First-principles data

DFT-r2SCAN run on HfZr2Rh3 (P-3m1) finished: cell volume per atom = 18 Å³/atom
DFT-r2SCAN run on Li6Sn2O7 (P-1) finished: cell volume per atom = 10 Å³/atom
r2SCAN+rVV10 run on LiCaI3 (P21/m) finished: cell volume per atom = 37 Å³/atom
r2SCAN0 run on zincblende GeSi (F-43m) finished: cell volume per atom = 21 Å³/atom
r2SCAN+U run on VO2(M1) finished: cell volume per atom = 10 Å³/atom [lab value: volume 9.84 Å³/atom (diffraction)]
DFT-r2SCAN run on NiRhAs (P4/nmm) finished: cell volume per atom = 13 Å³/atom [lab value: volume 13.05 Å³/atom (diffraction)]
HSE06+D3 run on ErAgTe2 (P-421m) finished: cell volume per atom = 27 Å³/atom
DFT-r2SCAN run on Zn2ZrO4 (P4322) finished: cell volume per atom = 12 Å³/atom